Benchmark for C14 Laves phase MgZn2

Young's modulus. Calculations give 107 GPa with r2SCAN meta-GGA, 112 GPa with r2SCAN+rVV10 and 95 GPa with DFT (PBEsol). Experiment gives 68.65 GPa (hexagonal Laves, polycrystal).

Resistivity at 300 K. Calculations give 11.8 μΩ cm with phonons alone in r2SCAN, at 300 K and 12 μΩ cm with r2SCAN meta-GGA. Measurements give 18.975 μΩ cm (polycrystal, 313 K, electrical conductivity, deformed sample).

Lattice constant a. Calculations give 5.148 Å with r2SCAN meta-GGA, 5.13 Å with DFT (PBEsol) and 5.238 Å with DFT (PBE). Measurements give 5.221 Å (X-ray diffraction) and 5.2 Å (β'2, hexagonal, disc precipitate in Mg-Zn alloy).